Calculated properties

Compound	Space group	System	Theory	Remark	Result	experiment
ordered Ge₀.₂₅Si₀.₇₅O₂	Immm, orthorhombic	(001) in-plane biaxial strain of +0.75%	mBJ	-	calculated band gap 5.42 eV	-
TaMoN₂	Imm2, orthorhombic	-	DFT-PBEsol	-	volume 10.3 Å³/atom	-
NaVAs2O7	C2	-	PBE+U	-	lattice constant a 6.967 Å; lattice constant b 8.673 Å; lattice constant c 4.804 Å; β of the conventional cell 101.6 °	-
Heusler MoCo2Si	Fm-3m	-	SevenNet-l3i5 (machine-learned potential)	without LO-TO splitting	highest zone-center phonon 156 cm-1	-
hexagonal InGaO₃	-	ε_[0001] = +1.5%, uniaxial	DFT-PBEsol	-	electron effective mass 0.19 m_e	-
rhombohedral moly disulfide	-	(0001) in-plane biaxial strain of -1%	DFT-PBEsol	-	hole mass (harmonic mean over directions) 0.701 m_e	unstrained MoS2 (2H, P63/mmc): hole mass 0.8 m_e (in the basal plane, 20 K, ARPES)
Li2TaNbO6	R-3	at 6 GPa	DFT-PBE	-	calculated band gap 2.91 eV	-
Sr2HfRuO6	P4/mmm	-	DFT-r2SCAN	-	calculated band gap 0.00 eV	-
TaMo₅N₆	C2/m, monoclinic	-	DFT (LDA)	-	volume 9.8 Å³/atom	-
Mn₂Fe₂PdNi₃	P4mm, tetragonal	ε_[001] = -0.75%, uniaxial	DFT-PBEsol	-	mean transverse strain 0.292 %	-
cubic niobium(III) nitride	-	-	DFT-PBEsol	doubtful	volume 10.4 Å³/atom	volume 10.57 Å³/atom (diffraction)
SiGeO4	Cmmm	-	GW (G₀W₀@PBEsol)	-	calculated band gap 5.57 eV	-
BaHgFeAs₂	F222, orthorhombic	-	PET-OMat-S (machine-learned potential)	-	volume 24.6 Å³/atom	-
AgHgBiS3	Cc	-	DFT-r2SCAN	-	calculated band gap 1.44 eV	-
titanium(III) nitride	-	-	DFT-r2SCAN	-	bulk modulus 297 GPa	bulk modulus 318 GPa (rock-salt)
MnFe₂Ni₉	P3̄m1, trigonal	-	DFT-PBEsol	-	lattice constant a 4.942 Å; lattice constant c 6.057 Å; density 9.007 g/cm³; mean distance to the nearest neighbour 2.461 Å; shortest distance from Ni to its first shell of neighbours 2.457 Å; longest distance from Ni to its first shell of neighbours 2.486 Å	-